{"formula": "InNd4SbS9", "sg": "No. 96", "xc": "r2SCAN+D3", "lattice constant a [Å]": 10.131, "lattice constant c [Å]": 27.911, "experiment": "a = 10.072, c = 27.829 Å (293 K, diffraction)"}
{"formula": "pyrite-type SiAs2", "sg": "No. 205", "case": "based on the r2SCAN crystal structure", "xc": "TASK", "calculated band gap [eV]": 0.00}
{"formula": "LaNi12B6", "sg": "Cmc21", "xc": "BEEF-vdW", "spin moment of Ni [μB]": 0.00}
{"formula": "In2Ag2GeSe6", "sg": "No. 9", "xc": "HSE06", "calculated least direct gap [eV]": 1.48, "experiment": "optical gap = 1.55 eV (single crystal, 300 K)"}
{"formula": "gupeiite (Fe3Si)", "xc": "MS2", "volume [Å³/atom]": 10.7, "experiment": "volume = 11.34 Å³/atom (diffraction)"}
{"formula": "B2 AlNi", "sg": "No. 221", "xc": "r2SCAN+rVV10", "bulk modulus [GPa]": 181, "experiment": "bulk modulus = 166 GPa"}
{"formula": "fluorite CdF2", "sg": "No. 225", "xc": "PBE+D3", "longitudinal speed of sound [km/s]": 4.71, "transverse speed of sound [km/s]": 2.16, "Debye temperature [K]": 297, "experiment": "longitudinal speed of sound = 4.838 km/s (fluorite, 295 K, Hill average of single-crystal constants, ultrasonic pulse), transverse speed of sound = 2.274 km/s (fluorite, 295 K, Hill average of single-crystal constants, ultrasonic pulse), Debye temperature = 317 K (CaF2 type, 298 K, diffraction, X-ray Debye-Waller factors)"}
{"formula": "cubic VO", "xc": "LDA", "remark": "in its own antiferromagnetic order", "net moment [μB/atom]": 0.00}
{"formula": "Sn5Ba", "sg": "No. 191", "xc": "r2SCAN", "cohesive energy [eV per atom]": 3.29}
{"formula": "rutile FeF2", "sg": "P42/mnm", "xc": "rVV10", "isotropic shear modulus [GPa]": 29.8, "isotropic Young's modulus [GPa]": 81.7, "isotropic Poisson's ratio": 0.368, "elastic constant C11 [GPa]": 115, "elastic constant C12 [GPa]": 95.3, "elastic constant C13 [GPa]": 87.9, "experiment": "C11 = 126.5 GPa (1.5 K), C12 = 92.75 GPa (298 K), C13 = 93.04 GPa (1.5 K)"}
{"formula": "chalcopyrite AlCuSe2", "case": "based on the r2SCAN crystal structure", "xc": "HSE06 with spin-orbit coupling", "calculated least direct gap [eV]": 2.24, "experiment": "band gap = 2.7 eV"}
{"formula": "tetragonal Pb2CsBr5", "sg": "No. 140", "xc": "r2SCAN", "calculated least direct gap [eV]": 3.65}